## orthorhombic perovskite lanthanum indate, ion: H, by: interstitial, directions: 3
a learned potential (on structures that it relaxed and DFT didn't) results
migration barrier for interstitial H in all three directions, by a learned potential: 0.617 eV

## strontium orthosilicate (Sr2SiO4) in Pnma, #62
the study of doping limits (r²SCAN, against HSE06's band edges) results
n-type doping limit below the conduction-band bottom: -0.28 eV
p-type doping limit above the valence-band top: 0.50 eV

## Zr10Al3Sb3 in P-62m, #189
PBEsol results
density: 6.69 g/cm³
energy above competing phases: 36 meV/atom
states at Fermi level: 0.49 per eV per atom

## Zr4GaC2 in Cmcm, #63
r2SCAN results
density: 6.60 g/cm³
energy above competing phases: 30 meV/atom
cohesive energy: 6.66 eV/atom
states at Fermi level: 0.47 per eV per atom

## Ag2HgSe2 in C2/m, #12
optB86b-vdW results
density: 7.67 g/cm³
energy above competing phases: 20 meV/atom

## beta-lithium phosphate in Pmn21, #31
r2SCAN results
volume: 9.6 Å³ per atom
expt.: volume 9.72 Å³/atom (diffraction)

## Hf3SiO8 in I-42m
r2SCAN results
volume: 10.6 Å³ per atom

## YSi2 in P6/mmm, dilute Sn solute
PBEsol results
heat of solution of Sn: 1.04 eV
heat of solution of Sn at saturation: 1.04 eV
change of volume by one atom of Sn: 15.1 Å³

## Zr8C3N4 in C2/m, #12
PBEsol results
density: 6.99 g/cm³
energy above competing phases: 23 meV/atom
states at Fermi level: 0.18 per eV per atom

## ScRh4Si2 in Pnma, #62
r2SCAN results
formation energy: -1.03 eV per atom

## Pd2CdSi in Cmcm, #63
r2SCAN results
formation energy: -0.51 eV per atom

## Zn12W11O44(SO4) in C2, #5
r²SCANh results
computed band gap with spin-orbit coupling: 4.16 eV
density: 7.62 g/cm³
energy above competing phases: 28 meV/atom

## Sr2AlO4 in I4/mmm, #139
r2SCAN results
volume: 12.9 Å³ per atom

## Ca5Ac2 in I4/mmm, #139
r2SCAN results
bulk modulus: 19 GPa

## Hf3SnO8 in P-1, #2
r2SCAN results
density: 9.31 g/cm³
energy above competing phases: 41 meV/atom
cohesive energy: 7.03 eV/atom

## LiCl in P63mc
r²SCAN+rVV10 results
density-of-states mass of the electrons: 0.52 mₑ
density-of-states mass of the holes: 2.64 mₑ
electrons' least distance to the next band, among the states near their edge: 2.17 eV
electron mass in the lightest direction: 0.52 mₑ
electron mass in the heaviest direction: 0.53 mₑ
distance from the electrons' edge to the other spin's: 0.00 eV

## Ag2ZnSiO4 in Pc, #7
r²SCAN+rVV10 results
computed band gap: 1.01 eV

## LiAgGa2 in P4/mmm
r²SCAN+rVV10 results
shear modulus: 27 GPa
Young's modulus: 72 GPa

## MgZr2In3 in Cmmm, (151) surface
r2SCAN results
work function: 3.96 eV

## chalcopyrite copper gallium sulfide(110) surface
r2SCAN results
surface energy: 0.54 J/m²

## double perovskite Sr2ZnMoO6 in I4/m, #87
r²SCAN+rVV10 results
formation energy: -2.65 eV per atom

## Ca4Bi6O13 in Amm2, #38, start: r²SCAN
GW (G0W0 from r²SCAN) results
computed band gap: 3.43 eV
expt.: band gap 2.82 eV (powder, diffuse reflectance)

## K3Mg2Cl7 in I4/mmm, #139
r²SCAN+rVV10 results
shear modulus: 15 GPa
Young's modulus: 39 GPa

## Pb7ZnZr8O24 in P1, #1
PBEsol results
shear modulus: 56 GPa
Young's modulus: 139 GPa